Calculated properties

Calculations on a sheet of α-GeSe (Pnma) (1 layer) with HSE06@PBE yield an ionization energy of 5.0 eV. Experimentally, GeSe (orthorhombic (GeS-type, Pnma)) has an ionisation energy of 5.47 eV (photoemission).
Calculations on the (0001) face of h-BN-type magnesium monoxide (slab thickness = 10.6 Å) with HSE06 yield an ionization energy of 6.7 eV. Measurements on MgO (Fm-3m) find an ionisation energy of 9.1 eV (UPS).
Calculations on the (010) surface of MgZn2O3 (Imm2) (9.8 Å film) with PBE yield an ionization energy of 6.1 eV.
Calculations on a (001) film of Na3PS4 (about 14 Å thick (on the ordered crystal's own axes), with Se for the outermost S) with PBEsol yield an ionization energy of 5.8 eV.
With LDA, we obtain for a free-standing 2D crystal of Ge2Sc2Se5 (P-3m1, trigonal) (1-layer slab) an ionization energy of 5.9 eV.
Calculations on the (11-20) surface of InAlSe3 (R3c) (6.6 Å film) with PW91 yield an ionization energy of 5.6 eV.
Calculations on the (100) surface of Ga3P2As (I-4m2) (7.8 Å film) with PBE yield an ionization energy of 5.2 eV.
With r²SCAN, we obtain for the (10-10) face of wurtzite boron nitride (slab thickness = 8.8 Å) an ionization energy of 6.6 eV.